First-principles data

tetragonal ordered Sn0.5Si0.5O2 in I41md, tetragonal by MACE-MPA-0+D3(BJ) (machine-learned potential) (remark: without LO-TO splitting) => top optical phonon 866 cm-1
monoclinic Ni2Cu3 in C2/m, monoclinic by EAM (force field) (remark: without LO-TO splitting) => top optical phonon 267 cm-1
HfSiC2 in P63mc, +1.5% biaxial strain in the (10-10) plane by GGA-PBEsol (remark: doubtful) => static permittivity 19.2
orthorhombic Ni3Zn3Ge2 in Pmm2, orthorhombic, shear strain of +3.38% between the [001] and [010] directions by r²SCAN => density of states within about 0.2 eV of the Fermi level 0.372 states/eV per atom, energy relative to the unstrained cell 2.129 meV/atom, shear stress 1.583 GPa
tetragonal Cd5Ge3H in I4/mcm, tetragonal by r²SCAN (remark: doubtful: it includes the strain energy of another functional's geometry) => energy of formation 0.27 eV/atom
wurtzite magnesia in P63mc, hexagonal, under uniaxial strain of -0.8% in the [11-20] direction by GGA-PBEsol => lowest optical phonon at the zone centre (negative if imaginary) 187.2 cm⁻¹, mean electronic relative permittivity 3.008; vs experiment: unstrained MgO (cubic, Fm-3m): electronic permittivity 2.964
monoclinic ordered Hf0.25Zr0.25Ti0.5O2 in P2, monoclinic by GGA-PBEsol => volume 12.7 Å³/atom
orthorhombic CdZnGeO4 in Pmc21, orthorhombic by HSE06@PBE => calculated band gap 2.64 eV
cubic ordered CuMgAs0.25P0.75 in P-43m, cubic by GGA-PBE => hole mass (harmonic mean over directions) 0.167 m_e
trigonal YAl2Si2 in P-3m1, trigonal, at 6 GPa by SevenNet-0 (machine-learned potential) => volume 18.9 Å³/atom; vs experiment: YAl2Si2 (P-3m1) at ambient pressure: volume 20.06 Å³/atom (diffraction)
tetragonal Co3Pt2Ni3 in P-4m2, tetragonal by SevenNet-l3i5 (machine-learned potential) => shear modulus (Hill average) 100.9 GPa, Young's modulus (Hill average) 263.5 GPa, elastic constant C11 312.2 GPa, elastic constant C12 192.9 GPa, elastic constant C13 179.3 GPa, elastic constant C33 308.7 GPa
tetragonal BaPbSn2O6 in P4/mmm, tetragonal by MS2 => energy of formation -2.02 eV/atom